## PuNi5H6 (P3m1)
r²SCAN results
largest local moment: 4.43 μB
saturation magnetic polarisation J_s: 0.81 T
absolute DOS spin polarization at E_F: 35 %
energy advantage of parallel spin alignment over the best alternative arrangement: 9 meV per magnetic atom

## RbAlGe2O6 (C2)
r2SCAN+rVV10 results
E_f: -2.2 eV atom⁻¹

## Pa2NTe2 (P-3m1)
vdW-DF-cx results
ρ: 9.84 g/cm3
E_compound − E_competing phases: 236 meV/atom
electronic density of states at the Fermi level N(E_F): 1.22 per eV per atom

## Lu₃Zn₂P₃S₂ (No. 160)
r2SCAN+rVV10 results
E_f: -1.5 eV atom⁻¹

## KCoO₂ (No. 129)
r2SCAN+U results
ρ: 3.78 g/cm3
E_compound − E_competing phases: -45 meV/atom
expt.: density = 3.65 g/cm³ (tetragonal, powder, directly measured, not X-ray density)

## CsAgBr2 (Cmcm)
optB86b-vdW results
E_f: -1.1 eV atom⁻¹

## NiCrS2 (R3m)
r2SCAN+rVV10 results
volume per atom: 15 A^3/atom

## Bi₃Ni₂TaO₉ (No. 19)
r2SCAN+U results
largest local moment: 1.70 μB
saturation magnetic polarisation J_s: 0.00 T
energy advantage of parallel spin alignment over the best alternative arrangement: -39 meV per magnetic atom

## IrAl₃ (No. 194)
GGA-PBE results
total magnetic moment per atom: 0.0 μ_B/atom

## WF₃ (No. 221)
r2SCAN+U results
largest local moment: 1.50 μB
saturation magnetic polarisation J_s: 0.00 T
energy advantage of parallel spin alignment over the best alternative arrangement: -109.6 meV per magnetic atom

## GdPt₂Pb (No. 194)
GGA-PBE results
E_f: -0.7 eV atom⁻¹

## BiTeF (No. 186)
HSE results
calculated E_g^dir: 1.92 eV

## ramsdellite MnO2 (Pnma)
r2SCAN+U results
largest local moment: 2.59 μB
saturation magnetic polarisation J_s: 0.00 T
energy advantage of parallel spin alignment over the best alternative arrangement: -25 meV per magnetic atom
expt.: MnO2 (P42/mnm): ordered moment = 2.34 μB (for Mn)

## Cs5CrP2H2 (P42/m)
r2SCAN+rVV10 results
volume per atom: 36 A^3/atom

## K₂PdO₂ (No. 71)
r²SCAN results
ρ: 4.47 g/cm3
E_compound − E_competing phases: -74 meV/atom
atomisation energy per atom: 3.48 eV atom⁻¹
expt.: density = 4.436 g/cm³ (X-ray density, X-ray diffraction)

## MnBe₂P₂ (No. 164)
r2SCAN+rVV10 results
B_0: 96 GPa